Computed values

V3Zn (space group Pm-3n), on the lattice of V3Au by HSE => calculated E_gap 0.00 eV
AuBiOTe (space group No. 67), external pressure of 1.5 GPa by LDA => calculated E_gap 0.00 eV
Mg2EuAs2 (space group No. 164), -0.5% (0001) biaxial strain by r²SCAN => calculated E_gap 0.00 eV
Hg6SSe5 (space group P3m1) by r²SCAN => calculated E_gap 0.00 eV
B2NP (space group No. 160), ε_biax = +4.5% in the (10-10) plane, all other strains zero by TASK => calculated E_gap 0.32 eV
3R-WS2 (space group R3m), +2.4% uniaxial strain along [1-100], other dimensions held by r²SCAN+D3(BJ) => calculated E_gap 0.99 eV; vs measured: unstrained WS2 (3R, R3m): optical gap = 2.07 eV
NaLiHgF6 (space group No. 149) by HSE => calculated E_gap 0.00 eV
YTiC (space group No. 129) by LDA => calculated E_gap 0.00 eV
Mo5Ru3 (space group P4/mmm), on the lattice of Ta5Ru3 by r²SCAN => calculated E_gap 0.00 eV
L12 MnPd3 (space group No. 221) by HSE => calculated E_gap 0.00 eV
ordered Ge0.25Si0.75 (space group No. 59) by SCAN => calculated E_gap 0.78 eV
ordered In0.75Ga0.25P (space group No. 115) by HSEsol => calculated E_gap 1.58 eV; vs measured: In0.75Ga0.25P (P63mc): band gap = 1.6 eV (nanostructure, 10 K, photoluminescence assigned to band-to-band emission)
SrO2 (space group C2/c), -2.25% biaxial strain in the (001) plane by HSE => calculated E_gap 4.97 eV
Be2CuAlTe4 (space group No. 121), external pressure of 1.5 GPa by HISS => calculated E_gap 2.62 eV
InSb by HSE => calculated E_gap 0.30 eV; vs measured: band gap = 0.18 eV (cubic, 300 K)
half-Heusler HfPdSn, ε_biax = +2.4% in the (111) plane, all other strains zero by LDA => calculated E_gap 0.26 eV
Pb2CdSnTe4 (space group No. 99) by optPBE-vdW => calculated E_gap 0.00 eV
CdInGaSe2Te2 (space group C2), at 1 GPa by r²SCAN => calculated E_gap 1.47 eV
CsCu2BiCl6 (space group No. 148), [0001] axis strained by -3%, remaining dimensions unchanged by HSE => calculated E_gap 3.51 eV
rutile (TiO2) by HSE => calculated E_gap 3.44 eV; vs measured: band gap = 3.0 eV (rutile, direct)
SrScSn (space group No. 129) by HSE => calculated E_gap 0.00 eV
Ir3Pd3Ge2Si (space group No. 38) by HSE => calculated E_gap 0.00 eV
In3Pb (space group Pm-3m) by N12-SX => calculated E_gap 0.00 eV
YCd2BiO6 (space group No. 146) by HSE => calculated E_gap 2.70 eV
CsPbBr3 (space group No. 167), ε_biax = +3% in the (0001) plane, all other strains zero by HSE => calculated E_gap 2.72 eV
AlGaTe5 (space group No. 82) by r²SCAN+D4 => calculated E_gap 1.48 eV
BaMg2Au2 (space group No. 139) by WC => calculated E_gap 0.00 eV
PbMgSSe (space group C2/m) by evGW0@r²SCAN => calculated E_gap 2.49 eV
B1 GaN by TASK => calculated E_gap 1.82 eV; vs measured: GaN (wurtzite, P63mc): band gap = 3.42 eV
Ru6Ge2Si (space group No. 174) by HSEsol => calculated E_gap 0.00 eV
AgAlSe2 (space group No. 156), -0.75% uniaxial deformation along [1-100] by PBE0 => calculated E_gap 2.55 eV; vs measured: unstrained AgAlSe2 (chalcopyrite, I-42d): band gap = 2.55 eV
Y2InCu3 (space group No. 99), fixed Y2AgCu3 cell by HSE03+SOC => calculated E_gap 0.00 eV